DFT results

With DFT (PBEsol), we obtain for a neutral B-site vacancy (site 3 of 3) in AlB₂P₃ (Pmm2) (48-atom simulation cell, with respect to the elemental phases) a defect formation energy of 1.9 eV.
Calculations on a Ni₂Zn₂Ge(101̄0) slab (P3̄m1) (6.8 Å thin film) with r²SCAN+rVV10 yield a work function of 4.5 eV.
With HSE06 hybrid DFT, we obtain for Ru4Pt (P63/mmc) a density of states within about 0.4 eV of the Fermi level of 0.735 states/eV per atom, a shear modulus (Hill average) of 152.7 GPa, a Young's modulus (Hill average) of 398.2 GPa, an elastic constant C11 of 577.1 GPa, an elastic constant C12 of 239.2 GPa and an elastic constant C13 of 202.2 GPa.
With DFT (PBEsol), we obtain for Rb2Li4Ac2BiSb3 (Cm) (remark: doubtful) a static permittivity of 19.
Calculations on a sheet of MoReS3Te (Pm) (1 layer) with HSE06+D3(BJ) yield a density of states within about 0.2 eV of the Fermi level of 0.465 states/eV per atom.
With HSE06 hybrid DFT, we obtain for ordered Hf₀.₅Zr₀.₅PdGe₂ (P4mm) a density of states within about 0.4 eV of the Fermi level of 0.419 states/eV per atom.
With DFT-LDA, we obtain for an Au₃Ag₂(110) slab (P4/m) (13.5 Å thin film) a density of states within about 0.2 eV of the Fermi level of 0.302 states/eV per atom.
With r²SCAN0, we obtain for rhombohedral bismuth selenide (R3̄m) a calculated widest gap near the Fermi level of 1.554 eV and a calculated gap between filled and empty levels of 1.554 eV. In experiments on it, the band gap is 0.3 eV (quintuple-layer structure, ARPES).